Sc3GeO (Pm-3m) / HISS / density of states within about 0.2 eV of the Fermi energy 0.802 states/eV per atom
tetragonal Sc₂TiGaO (P4/mmm) / PBEsol / density of states within about 0.2 eV of the Fermi energy 0.739 states/eV per atom / spin polarization ratio near the Fermi energy -1.00 % / Voigt–Reuss–Hill shear modulus 68.51 GPa / Hill-averaged Young's modulus 174.2 GPa / elastic stiffness constant C11 225.0 GPa / elastic stiffness constant C12 46.17 GPa
cubic ScCuCoGa (F4̄3m), using the ScIrCoGa cell parameters / r2SCAN / density of states within about 0.2 eV of the Fermi energy 0.361 states/eV per atom / average vF 4.714 10⁵ m/s / spin polarization ratio near the Fermi energy 16.45 % / maximum site-projected spin moment 1.630 Bohr magnetons / orientationally averaged unscreened plasma frequency 4.087 eV / (ρλ)_avg over directions 16.55 10⁻¹⁶ Ω m²
LaTiPt2Zn (I-4m2), +1.5% biaxial strain in the (100) plane / OFR2 / density of states within about 0.2 eV of the Fermi energy 1.019 states/eV per atom
B19 TiAu, +1% isotropic strain within the (001) plane / MS-PBEl / density of states within about 0.2 eV of the Fermi energy 0.792 states/eV per atom / average vF 3.469 10⁵ m/s / spin polarization ratio near the Fermi energy 13.86 % / maximum site-projected spin moment 0.849 Bohr magnetons / strain energy Es 1.992 meV atom⁻¹ / average in-plane stress (tensile positive) 2.125 GPa [experiment: unstrained TiAu (orthorhombic Pmma): ordered moment 0.15 μB (for Ti, neutron diffraction)]
fluorite-type NiSi₂, [110] axis strained by +3%, remaining dimensions unchanged / HSE06 / density of states within about 0.2 eV of the Fermi energy 0.240 states/eV per atom / average vF 7.564 10⁵ m/s / strain energy Es 6.971 meV atom⁻¹ / σ (uniaxial, tension positive) 6.293 GPa
orthorhombic Zr₂Ag₃Ge (Pmm2), using the Zr₂Zn₃Ge cell parameters / HSE12s / density of states within about 0.2 eV of the Fermi energy 0.555 states/eV per atom
orthorhombic W₂Ru₃Ag₃ (Amm2), using the W₂Ru₃Ir₃ cell parameters / r2SCAN / density of states within about 0.2 eV of the Fermi energy 0.587 states/eV per atom
tetragonal MgCoGe (P4/nmm) / rev-vdW-DF2 / density of states within about 0.2 eV of the Fermi energy 0.628 states/eV per atom
C15 LaRu2 (Fd-3m) / optPBE-vdW / density of states within about 0.2 eV of the Fermi energy 1.488 states/eV per atom
hexagonal Ti₂Sn (P6̄2m) / HSE06 / density of states within about 0.2 eV of the Fermi energy 0.849 states/eV per atom
triclinic Ti₄Ta₄CrMo (P1̄) / optB88-vdW / density of states within about 0.2 eV of the Fermi energy 1.263 states/eV per atom
hexagonal SrAu₃Ag₂ (P6/mmm) / MS2 / density of states within about 0.2 eV of the Fermi energy 0.396 states/eV per atom
tetragonal AgMn₂GaTe₄ (I4̄2m), using the AgZn₂GaTe₄ cell parameters / optB88-vdW / density of states within about 0.2 eV of the Fermi energy 0.218 states/eV per atom / spin polarization ratio near the Fermi energy -17.80 % / maximum site-projected spin moment 4.144 Bohr magnetons
rhombohedral NbMo₂CrO₆ (R3), using the VMo₂CrO₆ cell parameters / r2SCAN (remark: doubtful) / density of states within about 0.2 eV of the Fermi energy 0.202 states/eV per atom / spin polarization ratio near the Fermi energy -77.22 %
rhombohedral SrNiCuGa (R3m) / BEEF-vdW / density of states within about 0.2 eV of the Fermi energy 0.547 states/eV per atom / average vF 5.599 10⁵ m/s
hexagonal TaNi₅ (P6̄2m), using the VNi₅ cell parameters / vdW-DF-cx / density of states within about 0.2 eV of the Fermi energy 0.746 states/eV per atom
In4BP4Sb (R3m), at 3 GPa / optPBE-vdW (remark: doubtful) / density of states within about 0.2 eV of the Fermi energy 0.127 states/eV per atom
orthorhombic Cu₂SnTe₃ (Imm2), +3% isotropic strain within the (010) plane / r²SCAN+SOC / density of states within about 0.2 eV of the Fermi energy 0.126 states/eV per atom / strain energy Es 14.69 meV atom⁻¹ / average in-plane stress (tensile positive) 2.641 GPa
Mn3Pt2 (P4/mmm) / PBEsol+SOC (remark: not the ground state; doubtful) / density of states within about 0.2 eV of the Fermi energy 0.814 states/eV per atom / maximum site-projected spin moment 3.627 Bohr magnetons / maximum absolute local orbital moment 0.038 Bohr magnetons
rhombohedral Nb₄N₃ (R3̄m) / HSE06 / density of states within about 0.2 eV of the Fermi energy 0.341 states/eV per atom
MgPt2Al (I4/mmm) / HSE06 / density of states within about 0.2 eV of the Fermi energy 0.181 states/eV per atom / average vF 12.73 10⁵ m/s / Voigt–Reuss–Hill shear modulus 75.74 GPa / Hill-averaged Young's modulus 198.2 GPa / elastic stiffness constant C11 238.4 GPa / elastic stiffness constant C12 152.6 GPa
tetragonal Ca₂CdIn (P4/mmm) / HSE06 / density of states within about 0.2 eV of the Fermi energy 0.435 states/eV per atom / average vF 6.364 10⁵ m/s
monoclinic Cu₂AgAu (P2/m) / HSE06 / density of states within about 0.2 eV of the Fermi energy 0.225 states/eV per atom / average vF 11.72 10⁵ m/s